Q: What does r²SCAN give for TiTa<sub>2</sub>C<sub>2</sub> (space group Immm)?
A: The cell length a is 3.131 Å, the lattice constant b is 4.362 Å, the c is 9.313 Å, the mass density is 11.33 g/cm^3, the mean NN distance is 2.154 Å and the mean nearest-neighbour (NN) distance of tantalum for a coordination number of 4 is 2.166 Å.

Q: What does HSE give for caesium hexachloroantimonate (space group R-3)?
A: The volume per atom is 33.6 Å^3/atom.

As measured, ZnGeAs2 (I-42d) has a formation enthalpy of -73.2 kJ/mol.
Q: What does DFT-LDA give for chalcopyrite zinc germanium diarsenide?
A: The ΔE<sub>f</sub> is -0.13 eV per atom.

Task: estimate the HSE result for SrCa<sub>2</sub>O<sub>3</sub> (space group P-3m1) (at p = 6 GPa).
Answer: computed band gap 4.93 eV

Task: estimate the vdW-DF-cx result for MgZnO2 (space group P3m1) (+1.5% uniaxial strain along [0001]).
Answer: volume per atom 12.2 Å^3/atom

Q: What does rVV10 give for SrGe<sub>2</sub>Br<sub>3</sub>Cl<sub>3</sub> (space group Cm) (remark: doubtful: the cells may differ in a second way, such as a distortion that only some of them made, so their differences needn't come from the stated change)?
A: The ΔE<sub>f</sub> is -1.47 eV per atom.

Q: What does r²SCAN give for Sr2TaNbO7 (space group Cm)?
A: The mean nearest-neighbour (NN) distance of strontium for a coordination number of 6 is 2.488 Å.

Experiment gives unstrained Sr2AlNbO6 (Fm-3m) a static permittivity of 18.7 (polycrystal, 90 K, capacitance bridge).
Q: What does r²SCAN give for double perovskite strontium aluminum niobate (ε<sub>biax</sub> = +0.5% in the (110) plane)?
A: The low-frequency dielectric constant is 26.7.

Task: estimate the r²SCANh result for B<sub>3</sub>N<sub>2</sub>P (space group Imm2) (ε<sub>biax</sub> = +2.4% in the (100) plane).
Answer: computed lowest direct band-gap energy E<sub>dir</sub> 1.200 eV

Q: What does HSE give for Ga<sub>6</sub>P<sub>3</sub>As<sub>2</sub>Sb (space group P3m1)?
A: The computed band gap is 0.31 eV.

Q: What does HSE03 give for YPd (space group Cmcm)?
A: The DOS near E<sub>F</sub> (about ±0.2 eV) is 0.585 states/eV per atom and the average band velocity magnitude at E<sub>F</sub> is 5.222 10⁵ m/s.

Q: What does r²SCAN give for ordered HfZr<sub>0.5</sub>Ti<sub>0.5</sub>N (space group Amm2)?
A: The ΔE<sub>f</sub> is -1.36 eV per atom.

Q: What does DFT-LDA give for ordered ZnSiSb<sub>0.5</sub>As<sub>1.5</sub> (space group C2)?
A: The volume per atom is 22.2 Å^3/atom.

Task: estimate the DFT-LDA result for Ag<sub>2</sub>TiS<sub>3</sub> (space group Cc).
Answer: effective mass of electrons 1.01 m_e

Q: What does HSEsol give for NbGa (space group Cmcm) (ε<sub>biax</sub> = -1.5% in the (010) plane) (remark: without LO-TO splitting)?
A: The highest phonon wavenumber at q = 0 (without LO–TO splitting) is 325 1/cm.

Q: What does r²SCAN give for SrGeN<sub>2</sub> (space group I-42d)?
A: The c<sub>13</sub> is 86.58 GPa, the c<sub>33</sub> is 121.6 GPa, the c<sub>44</sub> is 78.82 GPa, the ν (Hill average) is 0.280, the longitudinal acoustic velocity (polycrystalline average) is 6.124 km/s and the shear sound speed (polycrystalline) is 3.385 km/s.